At the HSE06 level, BaAgHTe (P3m1) shows an average volume per atom of 25.3 Å^3/atom.

According to r2SCAN, from the optical spectrum, cubic P16 Th12 Y3 (Im-3m) has an ω_p,intra of 3.73 eV.

At the r2SCAN level, tetragonal Cu1 Ga1 Se4 Sn1 (I-4) shows a m*_DOS,e of 0.15 m_0, an effective electron mass m_n* in the direction of lowest mass of 0.15 m_0, a heaviest principal electron mass of 0.19 m_0, an interband spacing to the next-higher band at the electron band edge of 1.53 eV, a m*_DOS,h of 1.88 m_0 and a smallest principal effective mass of holes of 0.90 m_0.

In experiments on Se2 Si1 (Ibam), the formation enthalpy is -180 kJ/mol (298 K, thermochemical tables). At the r2SCAN level, tetragonal Se2 Si1 (I-42d) shows a ΔH_f of -0.51 eV per atom.